First-principles data

r²SCAN run on WMoGeSi3 (P4mm), -2% biaxial strain in the (001) plane finished: calculated band gap = 0.0 eV
rev-vdW-DF2 run on orthorhombic Pb5MgS4Se2 (Amm2) finished: hole mass (harmonic mean over directions) = 0.343 m_e
PBE+U run on monoclinic AgCrMo3O8 (Cm) finished: lattice constant a = 12.98 Å, lattice constant b = 4.058 Å, lattice constant c = 6.650 Å, β of the conventional cell = 107.7 °
HSE06@PBE run on monoclinic soda ash, +1.5% biaxial strain in the (001) plane finished: calculated smallest direct gap = 5.990 eV
PBE run on orthorhombic Ga2AlInSb4 (Pmm2), +4.5% uniaxial strain along [010] finished: volume = 32 Å³/atom
r²SCAN run on rhombohedral Sr2HgB2O6 (R-3m), -3% biaxial strain in the (0001) plane finished: lattice constant a = 5.108 Å, lattice constant c = 18.57 Å, density = 5.859 g/cm³, mean distance to the nearest neighbour = 1.687 Å, shortest distance from B to its first shell of neighbours = 1.373 Å, longest distance from B to its first shell of neighbours = 1.373 Å
PBEsol run on hexagonal LuGaO3 (P6_3/mmc) finished: energy of formation = -2.9 eV/atom
PBEsol run on Ba3Ge2 (P43212) finished: density = 5.566 g/cm³, mean distance to the nearest neighbour = 3.058 Å, lattice constant a = 6.249 Å, lattice constant c = 17.03 Å, mean distance from the Ge site to its first shell of neighbours = 2.595 Å
PBEsol run on rhombohedral Mn2NF (R-3m) (remark: not the ground state) finished: volume = 10 Å³/atom
PBEsol run on NbMoS3Se, nanosheet, -0.5% biaxial strain in its plane finished: density of states within about 0.2 eV of the Fermi level = 0.596 states/eV per atom, energy relative to the unstrained cell = 0.853 meV/atom, mean in-plane stress, positive in tension = -0.738 N/m
SevenNet-l3i5 (machine-learned potential) run on orthorhombic IrMoO5 (Amm2), +1.5% biaxial strain in the (001) plane finished: volume = 14 Å³/atom
WC run on NiAs-type CrSb (P63/mmc) finished: density of states within about 0.2 eV of the Fermi level = 0.574 states/eV per atom, mean Fermi velocity = 4.576 10⁵ m/s, spin polarisation near the Fermi level = 31.18 %, largest spin moment on one atom = 2.826 μB; vs measured: ordered moment 3.2 μB (for Cr, give or take 0.4, at 25 K, by polarised neutron diffraction, on a single crystal)
PBEsol run on trigonal Ge7Sn (P3m1) finished: energy of formation = 0.0 eV/atom
PET-OMat-S (machine-learned potential) run on hexagonal CeCo3Ag2 (P6/mmm) finished: lowest optical phonon at the zone centre (negative if imaginary) = -49.27 cm⁻¹
HSE06@PBE run on α-quartz silicon dioxide (P3_121) finished: calculated band gap = 7.5 eV; vs measured: band gap 9.0 eV (quartz, approximate)
PBE run on orthorhombic Pb8S2Se3Te3 (Pmm2), +2% uniaxial strain along [001] finished: calculated band gap = 0.7 eV
r²SCAN run on cubic yttrium(III) oxide finished: volume = 15 Å³/atom; vs measured: volume 15.07 Å³/atom (298 K, diffraction)
LDA run on CuCrO2 (R-3m), on the lattice of PdCrO2 finished: net moment = 0.8 μB/atom
vdW-DF-cx run on orthorhombic Hf3N2O3 (Cmcm), -2.25% uniaxial strain along [100] finished: hole mass (harmonic mean over directions) = 0.840 m_e
PBEsol run on hexagonal titania (P6_222), -3% biaxial strain in the (11-20) plane finished: lattice constant a = 5.643 Å, lattice constant c = 6.087 Å, density = 2.294 g/cm³, mean distance to the nearest neighbour = 1.799 Å, shortest distance from O to its first shell of neighbours = 1.795 Å, longest distance from O to its first shell of neighbours = 1.809 Å; vs measured: unstrained TiO2 (tetragonal): density 4.24 g/cm³ (X-ray)
PBE run on tetragonal K2MgMn4Sn3 (I4/mmm) finished: lattice constant a = 4.560 Å, lattice constant c = 23.87 Å
WC run on FeCoNi2 (Pmm2), +2.4% biaxial strain in the (010) plane finished: net moment = 1.4 μB/atom
PBE run on HfZr3N4 (P4/mmm), +1.2% biaxial strain in the (001) plane finished: density of states at the Fermi level = 0.322 states/eV per atom, mean in-plane stress, positive in tension = 6.361 GPa
PBEsol run on monoclinic PtNi3Ge2Si2 (Pm), +0.5% uniaxial strain along [010] finished: calculated band gap = 0.0 eV